{"compound": "K4ZnP2", "space_group": "R-3m", "system": "(11-20) surface, 13.9 Å film", "method": "DFT (PBEsol)", "calculated smallest direct gap [eV]": 0.538}
{"compound": "Sn₂GeSe₆", "space_group": "C2/m", "method": "HSE06@PBE", "calculated smallest direct gap [eV]": 0.855}
{"compound": "Mg₃SSeTe", "space_group": "P3m1", "system": "(11-20) slab, film 4.3 angstroms in thickness", "method": "r2SCAN meta-GGA", "calculated smallest direct gap [eV]": 3.643}
{"compound": "AlAs", "method": "HSE06 hybrid DFT", "calculated smallest direct gap [eV]": 2.627, "measured": "smallest direct gap 3.0 eV (zincblende)"}
{"compound": "Li₂PtF₆", "space_group": "P4₂/mnm", "system": "(001) slab, film 13.7 angstroms in thickness", "method": "HSE06@PBE", "calculated smallest direct gap [eV]": 4.630}
{"compound": "ZnSiN₂", "space_group": "R3m", "system": "(11-20) slab, film 9.2 angstroms in thickness", "method": "HSE06@PBE", "calculated smallest direct gap [eV]": 2.470}
{"compound": "wurtzite CdTe", "space_group": "P63mc", "system": "(11-20) surface, 9.2 Å film", "method": "SCAN", "calculated smallest direct gap [eV]": 1.905, "measured": "CdTe (P63mc): band gap 1.47 eV (film, UV-Vis absorption)"}
{"compound": "ordered InSe₀.₅S₀.₅", "space_group": "R3m", "method": "DFT (PBE)", "calculated smallest direct gap [eV]": 0.476}
{"compound": "KO3Cl", "space_group": "Pnma", "system": "(100) surface, 13.8 Å film", "method": "HSE06@PBE", "calculated smallest direct gap [eV]": 7.019, "measured": "bulk KO3Cl (P21/m): band gap 8.0 eV (reflection and photoemission yield spectra)"}
{"compound": "PbO", "space_group": "P4/nmm", "system": "freestanding sheet, 1 layer thick", "method": "r²SCAN+rVV10", "calculated smallest direct gap [eV]": 3.237, "measured": "bulk PbO (P4/nmm): smallest direct gap 2.84 eV (300 K, optical absorption)"}
{"compound": "MgZnO2", "space_group": "R-3m", "method": "PW91", "calculated smallest direct gap [eV]": 2.756, "measured": "MgZnO2 (alloy, P63mc): band gap 4.5 eV (film)"}
{"compound": "ScCdInO₄", "space_group": "R3m", "system": "(11-20) slab, film 8.5 angstroms in thickness", "method": "PBE0+D3(BJ)-ATM", "calculated smallest direct gap [eV]": 3.886}
{"compound": "Pb6S5Se", "space_group": "P2/m", "system": "(110) surface, 3.7 Å film", "method": "BLYP", "calculated smallest direct gap [eV]": 0.701}
{"compound": "Si₂CN₄", "space_group": "Aea2", "method": "DFT-LDA", "calculated smallest direct gap [eV]": 4.163}
{"compound": "SnGe₂Se₂Te", "space_group": "P3m1", "system": "(11-20) slab, film 4.1 angstroms in thickness", "method": "HSEsol", "calculated smallest direct gap [eV]": 1.695}
{"compound": "LiGe2N3", "space_group": "Cmc21", "method": "DFT-LDA", "calculated smallest direct gap [eV]": 3.052, "measured": "optical gap 3.9 eV (at room temperature, by diffuse reflectance, on a powder)"}
{"compound": "alpha-Ga₂O₃", "system": "(0001) slab, film 4.5 angstroms in thickness", "method": "revPBE", "calculated smallest direct gap [eV]": 2.533, "measured": "bulk Ga2O3 (α (corundum), R-3c): smallest direct gap 5.3 eV"}
{"compound": "BiSbS₃", "space_group": "Pnma", "system": "freestanding sheet, 2-layer-thick film", "method": "HSE06@PBE", "calculated smallest direct gap [eV]": 1.950}
{"compound": "Sc4InN5", "space_group": "C2/m", "method": "DFT (PBE)", "calculated smallest direct gap [eV]": 1.356}
{"compound": "CaCN₂", "space_group": "R-3m", "method": "HSE06@PBE", "calculated smallest direct gap [eV]": 5.521}
{"compound": "AlTaO₄", "space_group": "I4₁md", "method": "LAK", "calculated smallest direct gap [eV]": 3.385}
{"compound": "marcasite-type OsP₂", "method": "HSE06 hybrid DFT", "calculated smallest direct gap [eV]": 1.884}
{"compound": "ordered GeS₀.₅Te₀.₅", "space_group": "R3m", "system": "(11-20) slab, film 8.0 angstroms in thickness", "method": "GLLB-SC", "calculated smallest direct gap [eV]": 1.479}
{"compound": "β-SbO₂", "space_group": "C2/c", "method": "LAK", "calculated smallest direct gap [eV]": 2.979, "measured": "SbO2 (Pna21): band gap 3.26 eV (powder, UV-vis absorption at room temperature)"}